Calculated properties

Compound  Symmetry  System  Method  Cell volume per atom [Å^3/atom]  experiment
Mg2PN3  Cmc21  +1% biaxial strain in the (100) plane  TM  11  unstrained Mg2PN3 (Cmc21): volume 10.87 Å³/atom (diffraction)